Crystal, Symmetry, Case, measured, Theory, Formation energy [eV/atom]
Al11O15N, P1, -, -, DFT (r2SCAN), -3.1
SrAgP, P63/mmc, -, -, r²SCAN+rVV10, -0.9
Ca3N2, No. 206, NSP calculation, "Ca3N2 (Ia-3): formation enthalpy = -431 kJ/mol (298 K, Barin thermochemical tables)", DFT (r2SCAN), -1.0
SnLa8Sb5, No. 82, -, -, r²SCAN+rVV10, -1.3
hexagonal CdTe, No. 186, -, CdTe (F-43m): formation enthalpy = -92 kJ/mol (298 K), HSE06+D3, -0.5
GaY3N, No. 221, -, -, DFT (r2SCAN), -1.1
HfMnSb2, P-3m1, -, -, DFT-PBEsol, -0.2
Al2Sr3O6, No. 205, -, "formation enthalpy = -844.79 kcal/mol, or -3.3303 eV/atom (298 K)", r²SCAN+rVV10, -3.3
cubic TiS2, No. 227, -, "TiS2 (α, P-3m1): formation enthalpy = -97.3 kcal/mol (298 K)", DFT (r2SCAN), -1.5
NiAs-type TiSb, -, NSP calculation, "TiSb (P63/mmc): formation enthalpy = -126.6 kJ/mol (powder, 298 K, high-temperature direct synthesis calorimetry)", DFT (r2SCAN), -0.6
C15 Laves phase Rh2Ce, -, -, -, DFT (r2SCAN), -0.8
Be2SrRb2H8, No. 166, -, -, DFT (r2SCAN), -0.4